Calculated properties

Q: What does PET-OMAD-S (machine-learned potential) give for Zr2ScFe2Cu (I4mm) (+1.2% biaxial strain in the (110) plane)?
A: The strain energy per atom is 3.111 meV per atom and the ⟨σ_∥⟩ (tension positive) is 2.644 GPa.

Q: What does DFT-r2SCAN give for BeCu₂SnSe₄ (Aem2, orthorhombic)?
A: The ρ_calc is 5.436 g/cm3, the mean nearest-neighbour distance is 2.317 Å, the a is 7.940 Å, the b-axis lattice constant is 7.946 Å and the c-axis lattice parameter is 11.05 Å.

Q: What does DFT-r2SCAN give for CsKPdSe₂ (Imm2, orthorhombic)?
A: The electron effective mass is 0.75 mₑ.

Task: estimate the DFT-r2SCAN result for SnGe2Si2 (Imm2) (+1.5% uniaxial strain along [100]).
Answer: average volume per atom 24.1 A^3/atom

Task: estimate the DFT-r2SCAN result for AgVO₃ (C2/m, monoclinic).
Answer: average nearest-neighbor distance at the 6-coordinate V site 2.040 Å

Task: estimate the PET-OMat-S (machine-learned potential) result for YMnCoGe2 (I-4m2).
Answer: formation energy per atom -0.55 eV/atom

Q: What does PET-OMat-S (machine-learned potential) give for TaCo (Immm)?
A: The average volume per atom is 14.5 A^3/atom.

Task: estimate the evGW0@r2SCAN result for CuNbO₃ (R3̄, rhombohedral).
Answer: calculated E_g^dir 1.891 eV and median photon energy hν for optical transitions 3.415 eV
In the lab, CuNbO3 (C2/m) shows a smallest direct gap of 2.09 eV (powder, diffuse reflectance).

Q: What does revTPSS give for Ni₇GaAs₂ (I4/mmm, tetragonal)?
A: The near-Fermi-level density of states (DOS, window half-width ≈ 0.2 eV) is 0.459 states/eV per atom.

Task: estimate the DFT-HSE06 result for cubic Laves phase NbCo₂ (-2.4% uniaxial strain along [111]).
Answer: calculated band gap 0.00 eV
When unstrained NbCo2 (MgCu2 type, Fd-3m) is measured, the band gap is 0 eV (a metal, no gap).

Q: What does MACE-MPA-0 (machine-learned potential) give for Ag₂Sn₃PbAs₆ (P1, triclinic)?
A: The G_VRH is 10.80 GPa, the E_VRH is 29.95 GPa, the Poisson's ratio (Hill) is 0.386, the speed of sound (longitudinal, polycrystalline) is 3.155 km s⁻¹, the isotropic aggregate V_S is 1.358 km s⁻¹ and the elastic Debye temperature θ_D is 148.7 K.

Q: What does DFT-PBEsol give for TlGeTe₃ (P2₁/m, monoclinic)?
A: The near-Fermi-level density of states (DOS, window half-width ≈ 0.2 eV) is 0.435 states/eV per atom.

Task: estimate the DFT-r2SCAN result for CaPtO₃ (P6₃22, hexagonal) (remark: doubtful).
Answer: orientationally averaged effective hole mass (harmonic average) 2.368 mₑ

Q: What does DFT-r2SCAN give for AuNiSn (P-62m) (+1.6% biaxial strain in the (11-20) plane, other dimensions held)?
A: The calculated band gap is 0.00 eV.

Q: What does DFT-r2SCAN give for Ba₅Bi₂OS (P4/mmm, tetragonal)?
A: The bulk elastic modulus is 36 GPa.

Task: estimate the vdW-DF result for MoWO₆ (P4mm, tetragonal).
Answer: formation energy per atom -2.21 eV/atom